Formula & Symmetry & Case & Method & Remark & Result & measured \\
\hline
Li7TaO6 & R3 & on the lattice of Li7BiO6 & PBEsol & doubtful & electron band mass 2.23 m0 & - \\
PdCuAuSn & Pmm2 & - & PBEsol & - & electronic DOS in a window of about ±0.2 eV centered on the Fermi energy 0.385 states/eV per atom & - \\
TaWC₂ & Pmm2, orthorhombic & +1% (001) biaxial strain & r2SCAN & - & distance from C to its farthest first-shell neighbor 2.276 Å; out-of-plane strain normal to (001) -0.639 % & - \\
Li₃Ag & Fm3̄m, cubic & - & PET-OMat-S (machine-learned potential) & - & atomic volume 17 Å3/atom & - \\
ordered W₀.₅Mo₀.₅S₂ & P6̄m2, hexagonal & +1% (0001) biaxial strain & GFN1-xTB (tight binding) & - & atomic volume 18 Å3/atom & - \\
zinc-blende cuprous chloride & - & - & GFN1-xTB (tight binding) & - & atomic volume 21 Å3/atom & volume = 19.90 Å³/atom (diffraction) \\
GeSi2O6 & C222 & +0.8% uniaxial strain along [001] & PBE & - & distance from O to its farthest first-shell neighbor 1.745 Å; mean transverse normal strain -0.340 % & - \\
CoPd2Ni3 & Amm2 & -3.6% biaxial strain in the (001) plane & PBE & - & atomic volume 12 Å3/atom & - \\
Pb2TiHfO6 & I4mm & - & PW91 & doubtful: it includes the strain energy of another functional's geometry & ΔEf -2.4 eV atom⁻¹ & - \\
K2As2SnS6 & P-3 & - & PBEsol & - & unit-cell parameter a 6.661 Å; c 7.217 Å; ρ_calc 3.228 g/cm^3; mean nearest-neighbour distance 2.466 Å; shortest bond length from S to its first coordination sphere 2.279 Å; distance from S to its farthest first-shell neighbor 2.563 Å & a = 6.717, c = 7.204 Å (single crystal, single-crystal X-ray diffraction); K2As2SnS6 (phase not stated): density = 3.18 g/cm³ (calculated from X-ray cell) \\
palladium disulfide (PdS₂) & Pbca, orthorhombic & +2% biaxial strain in (001), no Poisson relaxation & PBE+D3(BJ) & - & mean nearest-neighbour distance 2.178 Å; shortest bond length from Pd to its first coordination sphere 2.367 Å; distance from Pd to its farthest first-shell neighbor 2.370 Å & - \\
ordered In₀.₇₅Ga₀.₂₅S & Cm, monoclinic & with the lattice vectors of In₃GaSe₄ & PBE+D3 & - & directionally averaged hole effective mass (harmonic mean) 0.294 m0 & - \\